First-principles data

We ran PBEsol on wurtzite HgTe (space group P63mc) and found that its V/N is 34.5 Å^3/atom. In experiments on HgTe (F-43m), the volume is 33.85 Å³/atom (diffraction).
We ran PBEsol on Cd(Sc) (site 1 of 3) in YSc2N3 (space group C2/m) (1 in 8) (remark: doubtful: it includes the strain energy of another functional's geometry) and found that its substitutional energy is 6.06 eV.
We ran PBEsol on neutral V(Hf) in zincblende hafnium carbide (32-atom cell, Hf-rich) and found that its formation energy is 8.44 eV.
We ran MS2 on neutral V(Nb) (site 1 of 2) in CaZrNb2O8 (space group C2) (24-atom cell) and found that its calculated largest energy gap near the Fermi level is 1.426 eV and its calculated HOMO-LUMO gap is 0.107 eV.
We ran MACE-MPA-0+D3(BJ) (machine-learned potential) on a freestanding sheet of rhombohedral arsenic (3 layers) and found that its cleavage energy E_cl is 0.74 J/m².
When a neutral Ge vacancy in GeSi3 (space group Pmn21) (under +1.5% of biaxial strain in the (001) plane, 32-atom cell, Si-rich) is calculated with PBEsol, the formation energy is 3.81 eV.
We ran PET-OMat-S (machine-learned potential) on neutral V(Pt) in ZrPtSi2 (space group Pmc2_1) (32-atom cell, from the pure elements) (remark: doubtful: it relaxed to a cell whose proportions differ from the given one's by over 8%) and found that its formation energy is 2.46 eV.
We ran PBE on neutral Nb(Li) (site 1 of 2) in Li2TaNbO6 (space group R3) (40-atom cell) and found that its calculated largest energy gap near the Fermi level is 2.595 eV and its calculated HOMO-LUMO gap is 0.466 eV.
When Zn(Ga) in InGaO3 (space group R-3) (1 in 8) is calculated with MACE-MPA-0 (machine-learned potential), the substitutional energy is 2.01 eV.
When the orthorhombic palladium monosilicide(100) surface (8.3 Å film) is calculated with PBEsol, the E_surf is 1.80 J/m².
We ran GFN1-xTB (tight binding) on P substituting for Se in a sheet of NbSe2 (under +0.5% of biaxial strain in its plane, 12.5% P) and found that its D(E) averaged from about 0.4 eV below to about 0.4 eV above E_F is 0.842 states/eV per atom.
We ran HSE06 on a freestanding sheet of GeBiSbTe4 (space group R3m) (1 layer) and found that its calculated E_gap is 1.19 eV. Experiment gives bulk GeBiSbTe4 (trigonal, R-3m) a band gap of 0.2 eV.
We ran PET-MAD-S 1.6 (machine-learned potential) on the (10-10) surface of RbZnBr3 (space group P63/mmc) (19.1 Å film) and found that its E_surf is 0.12 J/m².
When the (110) surface of Fe (space group Fm-3m) (10.8 Å film) is calculated with PBEsol (remark: doubtful), the average nearest-neighbor distance ⟨d_NN⟩ is 2.329 angstrom, the distance between the top and bottom atomic planes of the slab is 9.369 angstrom and the shortest interatomic distance d_min is 2.281 angstrom.
When the wurtzite indium nitride(10-10) surface (space group P6_3mc) (6.1 Å film) is calculated with PBE, the electron affinity (EA) is 4.43 eV. In the lab, InN (P63mc) shows an electron affinity of 5.7 eV.
When the AlB2-type niobium diboride(10-11) surface (space group P6/mmm) (4.2 Å film) is calculated with r2SCAN, the E_surf is 2.13 J/m².
We ran LDA on a freestanding sheet of PbBi2Te4 (space group R3m) (2 layers) and found that its cleavage energy E_cl is 0.42 J/m².
When CoIr2Si6 (space group Immm) is calculated with PET-OMat-S (machine-learned potential), the shear modulus (VRH average) is 43.14 GPa, the Hill-averaged Young's modulus is 118.9 GPa, the highest Γ-point phonon frequency of the simulation cell is 395.7 1/cm, the Poisson's ratio (Voigt–Reuss–Hill average) is 0.378, the isotropic aggregate V_P is 5.354 km/s and the transverse wave speed c_T in a polycrystalline solid is 2.373 km/s.
We ran PBEsol on the ScCoSi(010) surface (space group Pnma) (5.9 Å film) and found that its D(E) averaged from about 0.2 eV below to about 0.2 eV above E_F is 0.922 states/eV per atom.
When the SrGa4(100) surface (space group I4/mmm) (4.4 Å film) is calculated with PBE+D3(BJ) (remark: doubtful), the D(E) averaged from about 0.2 eV below to about 0.2 eV above E_F is 0.577 states/eV per atom.
When In2Ga3ScN6 (space group Pm) is calculated with mBJ, the m_e* is 0.24 mₑ.
We ran PBEsol on N(O) (next to 1 Ti and 2 Zr) in ZrTiO4 (zirconium titanate) (space group Pmc2_1) (1 in 16) and found that its net spin magnetic moment per cell is 1 Bohr magnetons and its largest atomic spin magnetic moment is 0.495 Bohr magnetons.
When CaMgHf2P4 (space group P4/mmm) is calculated with PBE, the cell length a is 5.386 angstrom and the cell parameter along the c axis is 5.347 angstrom.
When neutral Ga(As) (site 2 of 3) in Ga2Al2PAs3 (space group P1) (32-atom cell, from the pure elements) is calculated with PET-OMat-S (machine-learned potential), the formation energy is 2.22 eV.